First-principles data

Task: estimate the vdW-DF-C09 result for hexagonal YHf₂Zr in P-6m2 (at 0.5 GPa).
Answer: volume 23.4 Å³ per atom

Q: What does PBE+D3(BJ) give for zinc-blende GaAs (+3% biaxial strain in the (001) plane)?
A: The volume is 23.9 Å³ per atom.
Experimentally, unstrained GaAs (F-43m) has a volume of 22.59 Å³/atom (diffraction).

Q: What does PBE+D3 give for rhombohedral BiSb₇Te₁₂ in R3m (-1% biaxial strain in the (0001) plane)?
A: The volume is 32.8 Å³ per atom.

Q: What does PBE give for SiGe11 in P3m1 (-1.5% uniaxial strain along [11-20])?
A: The volume is 23.3 Å³ per atom.